Simulation summary

According to rev-vdW-DF2//r²SCAN+rVV10, initially clean Cu(110) after adsorption of 2.8 O atoms per nm² (0.72 nm² supercell) (remark: a rebuilt layer, which a real surface needn't reach; r2SCAN+rVV10 missed its lab check on level shifts) has an electron work function of 4.75 eV and a shift in work function (ΔΦ) caused by the surface modification of 0.02 eV.
At the HSE06 on r²SCAN+rVV10 geometries level, a vacuum-separated ZrO₂ (111) slab containing 2 cation planes and constructed from the non-centrosymmetric orthorhombic structure (space group Pca2_1) (polar axis [001], H₂O-covered surfaces (4 H₂O/46 Å² each)) (remark: not checked against measurements; includes the effect of the field from its faces' net charge) shows a surface excess energy per unit area relative to the parent crystal and gaseous H₂O at 0 K, averaged over both sides of -0.192 J/m2 and a relative energy (references: bulk monoclinic P21/c and free H₂O, 0 K) of -74.7 meV per cation.
According to r2SCAN meta-GGA, Ni₂W₃N [#213] has a unit cell dimension a of 6.625 angstrom. Measurements on Ni2W3N (P4132) find a = 6.663 Å (powder X-ray diffraction).
At the PBE0-D3(BJ)//ωB97X-D3(BJ) level, the reactant complex of the gas-phase oxidative addition MoCl4 + Si2H6 → Mo(SiH3)2Cl4 (triplet) (remark: not checked against measurements) shows a H(298 K) − ΣH(free reactants, 298 K) of -17.0 kJ/mol.
At the r2SCAN meta-GGA level, a recoiling Ge atom in SiGe [F-43m] (bonded to 4 Si, 144-atom cell at 0 K, kicked about 3° off [-1-1-1], 3° from pointing at a bonded neighbour, on a line that passes 0.1 Å from the Si atom 2.4 Å ahead, one trajectory after a recoil of 11.9 eV) (remark: not checked against measurements) shows a max. PE over trajectory frames (perfect lattice taken as zero) of 9.87 eV.
At the CCSD(T)//ωB97X-D3(BJ) level, the gas-phase dissociative ionization e⁻ + SnH3(NMe2) → SnH2(NMe2) + H⁺ + 2 e⁻ (remark: not checked against measurements) shows a 0 K thermochemical limit for the reaction of 16.62 eV.
At the r²SCAN + harmonic transition-state theory level, non-defect O atom near the interface of a-In₃GaZn₂O₈ with an a-HfO₂ overlayer (1.6 Å into the amorphous In3GaZn2O8 from interface 2, total charge +1, reaction: O-H → H on another O, sought towards the channel's middle) (remark: one path at one site in one model; the reactants have a lower arrangement; only H's modes are counted, with one too many at the saddle; no tunnelling; not checked against measurements) shows a KIE (kH/kD) of the forward reaction at 125 °C of 1.9 and a KIE (kH/kD) of the forward reaction at 400 °C of 1.4.
At the HSE06+rVV10 on r²SCAN+rVV10 geometries level, single Cu atom on free-standing graphene with a six-atom vacancy (one ring removed) whose 6 edge atoms are each terminated by one F (remark: not checked against measurements; a trap on the path costs more to leave) shows a permeation barrier across the sheet, referenced to the landing site of 1.15 eV.
At the transition-state theory on optB88-vdW//r²SCAN+rVV10 level, HfI4 adsorbed on a full inhibitor layer of acetic acid (bound by AcOH + OH* → C2H3O2* + H2O; 3.4 per nm²) on amorphous SiO2 with 4.1 OH per nm² (1.45 nm² cell) (remark: not checked against measurements; one patch of a glass that a learned potential made; the slab has a lower form; with estimated vibrations) shows an Arrhenius activation energy for molecular desorption (250 °C) of 1.44 eV, a log10 of the first-order rate constant for molecular desorption in s⁻¹ at 150 °C of 0.5, a log10 of the first-order rate constant for molecular desorption in s⁻¹ at 250 °C of 3.8 and a log10 of the first-order rate constant for molecular desorption in s⁻¹ at 350 °C of 6.0.
According to HSE06 hybrid DFT, the vacancy–H complex (V_Ga–Hᵢ) in hexagonal GaN (ground-state structure at each charge state q) (remark: the spin is unsure; not checked against measurements) has a (0/-1) charge transition level above the VBM at -1.5% hydrostatic volume change of 1.303 eV, a (0/-1) charge transition level above the VBM at +1.5% hydrostatic volume change of 1.332 eV, a Fermi level above EV at which the stable charge state changes between 0 and -1, with -2% biaxial strain in the (001) plane of 1.184 eV, a Fermi level above EV at which the stable charge state changes between 0 and -1, with +2% biaxial strain in the (001) plane of 1.283 eV, an ε(0/-1) − E_VBM for the lowest-energy orientation under [100] uniaxial stress at -1% strain of 1.261 eV and an ε(0/-1) − E_VBM for the lowest-energy orientation under [100] uniaxial stress at +1% strain of 1.302 eV.
At the LAK on r²SCAN geometries level, an In atom (bonded to 4 O and 1 H; to 5 O without the defect; 1.86 Å from the defect) at interstitial H (charge -1; as H on metal; nearest metals In at 1.8 Å, In at 1.9 Å, In at 2.8 Å, In at 2.9 Å and In at 3.5 Å) in amorphous In₂O₃ (remark: such values missed their lab check, which had only other elements; a learned potential made the glass; usually not the lowest form at this charge) shows a nuclear quadrupole interaction constant C_Q(¹¹⁵In) of -200 MHz.
According to ωB97M-V//ωB97X-D3(BJ), Br⁺ elimination from SiOFBr⁺ in vacuum to yield SiOF (remark: not checked against measurements) has a reaction energy for dissociation at 0 K of 4.47 eV.
According to ωB97M-V//ωB97X-D3(BJ), the gas-phase dissociative electron attachment e⁻ + Rh(MeCp)(C2H4) → Rh(MeCp)⁻ + C2H4 (remark: not checked against measurements) has a 0 K thermochemical limit for the reaction of 1.27 eV.
At the RPBE//rev-vdW-DF2 level, the (110) surface of Pt2Si [I4/mmm] (outer planes as cut: Si/Pt2/Si/Pt2 at depths of 0.0/1.4/2.8/4.2 Å, axes: 4.0 × 4.0 × 6.0 Å) (remark: not checked against measurements) shows a work function of 4.36 eV. Experiment gives Pt2Si (I4/mmm) a work function of 5.6 eV.
According to r²SCAN+rVV10, a Ru-for-Sn substitution (Ru_Sn) in α-SnO [#129] has a shortest Ru–O separation, defect charge 0 of 2.03 angstrom and a Ru off-site displacement, q = 0 of 0.52 angstrom.
According to ωB97M-V/SMD//B3LYP-D4 with 12 explicit outer waters, [Au(CH₄N₂S)₂]⁺ dissolved in water (linear, singlet, ligand bound by 2 S; ligand, in any protonation state: thiourea) has a summed IAO partial charge of the outer waters of 0.12 e.
At the r²SCAN+rVV10 level, Pt(MeCp)Me3 adsorbed on amorphous Si3N4 with 4.3 NH2 and 4.3 NH per nm² (not dissociated, surface concentration 0.86E14 cm-2) (remark: one small patch, and a learned potential made the glass; the surface is metastable, as it has a lower form) shows a surface distortion energy of 0.02 eV, a molecular deformation energy on adsorption of 0.03 eV, an adsorbate-surface interaction energy relative to the deformed fragments of -0.82 eV and a nonlocal dispersion component of E_ads of -0.50 eV.
According to scalar-relativistic r²SCAN, a two-atom system of uncharged Ne and Na in free space (lowest-lying state found, measured from the free-atom dissociation limit) (remark: not checked against measurements) has a pair potential V(r) at r = 1.4 Å of 5.002 eV, a pair potential V(r) at r = 1.5 Å of 3.112 eV, a pair potential V(r) at r = 1.6 Å of 1.955 eV, a pair potential V(r) at r = 1.8 Å of 0.811 eV, a pair potential V(r) at r = 2 Å of 0.375 eV and a pair potential V(r) at r = 2.2 Å of 0.202 eV.
According to RPBE, interstitial C at the asymmetric 53° grain boundary (12 -10 -2 3)/(-4 -6 10 13) in hcp Ru (site ranked 37 of 123 from the most stable by a learned potential, 0.77 solute atoms per nm²) (remark: not checked against measurements) has an E_seg relative to the most stable site in bulk Ru (negative if bound) of -0.64 eV.
At the PBE0-D3(BJ)/SMD//B3LYP-D4 level, Si-O scission by H₃PO₄(aq) in Si(OH)₃-OGa(OH)₂(H₂O) (Ga silicate cluster) (3 extra explicit H2O, [etchant] = 1 M, associative pathway) (remark: this method missed its lab check; the metal has fewer neighbors than in many solids, so may react far more easily than its film; the metal may hold too few waters; forms with a further bridge, which can be much lower, were left out) shows a ΔG‡ at 25 °C (maximum rise in G from the reactants or any prior minimum) of 58.6 kJ/mol and a common logarithm of the transition-state theory (TST) rate per bond per second in 1 molar etchant at 25 °C of 2.5.
According to HSE06 ΔSCF on r²SCAN+rVV10 geometries, a surface O atom (bonded to 3 Hf, and to B of the adsorbate; 1.0 Å below the adsorbate-free surface's top heavy atom) beside intact adsorbed BF3 on hydroxylated m-HfO₂(1̄11) with terminal and bridging OH coverages of 2.3 and 2.3 nm⁻² (0.76 nm⁻² coverage) (remark: its lab check passed, but had no case like this) has an O 1s BE (vs. E_vac of the adsorbate-free surface, one-point calibration to experiment) of 536.72 eV and an O 1s chemical shift referenced to the substrate's own O 1s line of 1.52 eV.
According to harmonic transition-state theory on optB88-vdW//rev-vdW-DF2, MoO_ads → Mo_ads + O_ads on tetragonal-phase MoSi₂(112), Si-terminated (remark: the same calculation in rev-vdW-DF2 missed its lab check on barriers; the saddle has no imaginary mode on a rigid slab; a much lower path may exist) has a log10 kf(200 °C) in s⁻¹ of 1.1, a log10 kf(300 °C) in s⁻¹ of 3.1, a log10 kf(400 °C) in s⁻¹ of 4.6 and a log₁₀(k_−1/s⁻¹), reverse step, per site with θ = 1 for each reacting adsorbate, T = 300 °C of 6.8.
At the DFT (PBEsol) level, randomly distributed N vacancies in TiN [#225] (12.0 defects per 100 lattice sites, i.e. 24% of the N sublattice) shows an rms displacement u_rms of atoms from their lattice sites of 0.06 angstrom and a largest principal strain against the perfect crystal at equal volume (in any cell, uncertain by up to 2 points) of 0.3 %.
According to PBE0-D3(BJ)/SMD//B3LYP-D4 with no outer waters and a literature proton hydration energy, the aqueous half-reaction [Ru(NH2OH)(H2O)5]³⁺ + e⁻ ⇌ [Ru(NH2OH)(H2O)5]²⁺ (ligand, in any protonation state: hydroxylamine) (remark: the same calculation in ωB97M-V/SMD missed its lab check; the method's mean absolute error on like measurements is 0.38 V) has a standard reduction potential vs. SHE of 0.76 V.